Simulation summary

- Si5C (P3m1): LDA (remark: without LO-TO splitting) ω_max(Γ) 737 cm-1
- Ni2SiO4 (Fd-3m): PET-OMat-S (machine-learned potential) (remark: without LO-TO splitting) ω_max(Γ) 806 cm-1; vs measured: highest zone-centre phonon 848 cm⁻¹ (Raman)
- Co6Ti4ScLu (I4/mmm, no. 139), pressure: 2.5 GPa: MACE-MPA-0 (machine-learned potential) (remark: without LO-TO splitting) ω_max(Γ) 288 cm-1
- PdS2Cl6 (P-1, no. 2), pressure: 1 GPa: rVV10 (remark: without LO-TO splitting) ω_max(Γ) 456 cm-1
- GaMo2C (R-3m, no. 166), with the lattice vectors of Cr2GaC: HSE06 (remark: without LO-TO splitting) ω_max(Γ) 676 cm-1
- MgZnSeTe (R3m), -1.6% biaxial strain in the (0001) plane: PBEsol (remark: without LO-TO splitting) ω_max(Γ) 280 cm-1
- ScCuTe2 (R3m): PBEsol (remark: without LO-TO splitting) ω_max(Γ) 261 cm-1
- Sn2CuNiCo (P3m1, no. 156), -2% equibiaxial strain in (11-20): CHGNet 0.3.0 (machine-learned potential) (remark: without LO-TO splitting) ω_max(Γ) 241 cm-1
- KNaO6At2 (R3): PBEsol (remark: without LO-TO splitting) ω_max(Γ) 679 cm-1
- Al4PAs2Sb (I-42m, no. 121), under uniaxial strain of +2% in the [100] direction: PBEsol (remark: without LO-TO splitting) ω_max(Γ) 403 cm-1
- V8N (Fm-3m, no. 225): HSE06 (remark: without LO-TO splitting) ω_max(Γ) 652 cm-1
- orthorhombic lead bromide: PBEsol (remark: without LO-TO splitting) ω_max(Γ) 145 cm-1
- Nb2TaSb3 (Imm2, no. 44), pressure: 3 GPa: MACE-MPA-0 (machine-learned potential) (remark: without LO-TO splitting) ω_max(Γ) 225 cm-1
- L10 CuPd: AM05 (remark: without LO-TO splitting) ω_max(Γ) 225 cm-1
- ordered ZnS0.5Se0.5 (P3m1, no. 156): PBEsol (remark: without LO-TO splitting) ω_max(Γ) 304 cm-1
- Ni2AlCo2 (C2/m, no. 12): SevenNet-0 (machine-learned potential) (remark: without LO-TO splitting) ω_max(Γ) 319 cm-1
- Ba5In (P4/mmm), +2.4% biaxial strain in the (100) plane, other dimensions held: HSE12 (remark: without LO-TO splitting) ω_max(Γ) 75 cm-1
- Pb3Ga2La4Ge3 (C2, no. 5): r2SCAN (remark: without LO-TO splitting) ω_max(Γ) 228 cm-1
- AgLaOSe (P4/nmm, no. 129), under uniaxial strain of +1% in the [001] direction: r2SCAN+D3(BJ)-ATM (remark: without LO-TO splitting) ω_max(Γ) 441 cm-1
- RbK2AgO2 (I4/mmm): PBEsol (remark: without LO-TO splitting) ω_max(Γ) 525 cm-1
- SrIr2O6 (P-31m), +3.6% shear strain between [11-20] and [1-100]: PBEsol (remark: doubtful: the cells may be in different spin or electronic states, so their differences needn't come from the stated change; without LO-TO splitting) ω_max(Γ) 644 cm-1
- Zn2CdMgO4 (Cmmm, no. 65), +0.75% shear, axes [010] and [001]: SevenNet-0 (machine-learned potential) (remark: without LO-TO splitting) ω_max(Γ) 528 cm-1
- Ni2Sc2Si (Immm, no. 71), -0.75% equibiaxial strain in (001): SevenNet-l3i5 (machine-learned potential) (remark: without LO-TO splitting) ω_max(Γ) 403 cm-1
- TaMo2Ga (P4/mmm): PBEsol (remark: without LO-TO splitting) ω_max(Γ) 235 cm-1